Computed values

| Crystal | Space group | Case | Method | Result | measured |
|---|---|---|---|---|---|
| Ruddlesden–Popper KLaTiO4(100) slab | - | 7.6 Å thin film | DFT-HSE06 | theoretical smallest direct gap 4.422 eV | bulk KLaTiO4 (P4/nmm): band gap = 4.09 eV (powder) |
| CoNi4Al5(110) slab | P4/mmm | 6.0 Å thin film | DFT-PBEsol | theoretical VBM–CBM gap 0.00 eV | - |
| Be3ZnS2Te2(11-20) slab | R3m | 7.7 Å thin film | DFT-HSE06 | theoretical VBM–CBM gap 3.01 eV | - |
| W2MoSi6(100) slab | C2/m | 11.8 Å thin film | PET-MAD-S 1.6 (machine-learned potential) | surface energy 2.51 J m-2 | - |